Calculations on the (112̄0) surface of Zr₂CSe (R3̄m) (3.5 Å thick film) with PBE yield a density of states N(E) averaged over approximately E_F ± 0.2 eV of 0.822 states/eV per atom.
With revPBE+D3(BJ), we obtain for ordered AlAs₀.₇₅P₀.₂₅ (P4̄3m) a cell volume per atom of 21.7 Å³/atom.
With HSE06, we obtain for the (110) surface of Ba2S3 (I41md) (8.3 Å film) a theoretical bandgap energy of 3.17 eV.
Calculations on the (101) surface of L10 NiFe (P4/mmm) (12.3 Å film) with PBE yield a net spin moment of 1.67 μB per atom.
With PBE, we obtain for a neutral vacancy on the Ge sublattice (site 4 of 5) in ordered Ge₀.₈₇₅Si₀.₁₂₅ (Pmm2) (+3% biaxial strain in the (100) plane (cubic {110}), 32-atom supercell, Si-rich conditions) (remark: doubtful: it includes the strain energy of another functional's geometry) a defect formation enthalpy ΔH_f of 2.81 eV.
With PBE, we obtain for Sc at a substitutional site in α-titanium (P6₃/mmc) (substituted fraction x = 1/36) a unit cell dimension a of 2.949 angstrom, a lattice parameter c of 4.663 angstrom, an average of the 12 shortest interatomic distances from the doping site of 2.959 angstrom and an atomic volume change ΔΩ/Ω_0 of 0.857 %.
Calculations on alpha-alane (aluminium hydride) with revPBE+D3(BJ) yield a theoretical minimum direct band gap of 2.334 eV. When it is measured, the optical gap is 3.72 eV (powder, UV-vis diffuse reflectance absorption edge).
Calculations on the (100) surface of Mo₂Ga₅ (P4/mbm) (4.6 Å thick film) with LDA yield a work function of 4.55 eV.
Calculations on the (101̄0) surface of AgCl (silver(I) chloride) (P6₃mc) (3.6 Å thick film) with rSCAN (remark: doubtful: it includes the strain energy of another functional's geometry) yield a specific surface energy of 0.15 J m-2.
Calculations on a nanosheet of GaAsP₂Se₆ (R3) (number of layers: 2) with optB88-vdW yield a theoretical bandgap energy of 0.75 eV.
With HSE06@PBE, we obtain for the (112̄0) surface of rhombohedral caesium germanium chloride (R3m) (3.9 Å thick film) a valence band maximum below the vacuum level of 6.31 eV.
Calculations on the (100) surface of LiMnAs (P4/nmm) (7.6 Å film) with r2SCAN (remark: not the ground state; doubtful: it includes the strain energy of another functional's geometry) yield a specific surface energy of 0.57 J m-2.
Calculations on a neutral Ga antisite on the As site in GaAs (gallium(III) arsenide) (R3̄m) (supercell size: 28 atoms) with r2SCAN yield an average displacement of first-nearest-neighbor atoms away from the defect site of -0.010 angstrom and a maximum host-atom displacement of 0.024 angstrom.
Calculations on fluorite CdF2 (Fm-3m) with PBE0@PBE yield a theoretical minimum direct band gap of 6.462 eV. In the lab, it shows a smallest direct gap of 8.7 eV.
With LDA, we obtain for the (100) surface of MgInAl₂Si₂ (Pmn2₁) (6.0 Å thick film) a specific surface energy of 0.84 J m-2.
Calculations on the (010) surface of Hf₂ZrC₃ (Immm) (6.9 Å thick film) with PBEsol yield a mean distance to the closest neighbouring atom of 2.267 angstrom, a geometric slab thickness excluding atomic radii of 4.617 angstrom and a closest atom–atom distance of 2.223 angstrom.
Calculations on the (111) surface of Au (gold) (7.1 Å thick film) with PBEsol yield a specific surface energy of 0.96 J m-2. When Au (Fm-3m) is measured, the mean surface energy is 1.37 J/m².
With LDA, we obtain for a neutral H vacancy in alpha-MgH2 (P42/mnm) (48-atom cell) a net spin magnetic moment per cell of 1 Bohr magnetons and a maximum local spin moment of 0.034 Bohr magnetons.
With LDA, we obtain for a (111)-oriented slab of Fe₃Ga (~8 Å thick, outermost Fe replaced by Ni) a theoretical bandgap energy of 0.00 eV.
With WC, we obtain for a neutral vacancy on the Pd sublattice in K₂PdCl₄ (potassium palladium(II) chloride) (P4/mmm) (supercell size: 28 atoms) a net spin magnetic moment per cell of 2 Bohr magnetons and a maximum local spin moment of 0.292 Bohr magnetons.
Calculations on a sheet of β-GaS (P63/mmc) (3 layers) with HSE06@PBE yield a theoretical bandgap energy of 2.51 eV. Experiment gives GaS (beta-GaS, hexagonal layered, P63/mmc) a band gap of 2.44 eV (few layers, 10.3 nm, spectroscopic imaging ellipsometry).
Calculations on Ge₃C (Cm) with PBE yield a theoretical energy of the lowest unoccupied state relative to the highest occupied state of 0.000 eV.
Calculations on CuAu-ordered In₀.₅Ga₀.₅Sb with PET-OMAD-S (machine-learned potential) yield a cell volume per atom of 31.5 Å³/atom.
With PBE+D3(BJ), we obtain for Cl at the Se position in TiSSe (P3m1) (substituted fraction x = 1/9) a substitution energy E_sub of -0.92 eV.